Calculated properties

In the lab, CoFe (Pm-3m) shows a saturation moment per atom of 2.4 μB (nearly complete atomic order). AM05 predicts that B2 CoFe has a magnetic moment of 2.26 Bohr magnetons per atom.
MACE-MPA-0 (machine-learned potential) gives Sr₂PbRuO₆ (space group I4/m) (remark: without LO-TO splitting) a highest Γ-point phonon frequency of 470 1/cm.
r2SCAN+rVV10 gives ThNi₂ (space group Fd3̄m) a density of states N(E) averaged over approximately EF ± 0.2 eV of 0.982 states/eV per atom.
When Nb2CS (P63/mmc) is measured, a = 3.297, c = 11.547 Å (300 K, powder XRD). DFT-PBEsol predicts that Nb₂CS MAX phase has a density ρ of 7.155 g/cm^3, an avg. NN distance rNN of 2.289 Å, a cell parameter a of 3.264 Å, a c of 11.57 Å and an avg. NN distance at the Nb site (3 neighbors) of 2.188 Å.
DFT-PBEsol gives MnFe₄Pt₂Ni₃ (space group P4mm) a magnetic moment of 1.72 Bohr magnetons per atom.
Stillinger-Weber (force field) gives Hg₂ZnS₂Se (space group P3m1) (-3% [11̄00] uniaxial strain, lateral dimensions fixed) a lowest optical phonon frequency at Γ (imaginary shown as negative) of 44.93 1/cm.
PBE+D3(BJ) predicts that ZnGeN₂ (space group P6̄m2) (remark: doubtful) has a DOS(EF) of 0.418 states/eV per atom.
PBEsol0 predicts that Hg₂Zn₂S₃Se (space group P3m1) has a calculated minimum direct energy gap of 1.459 eV.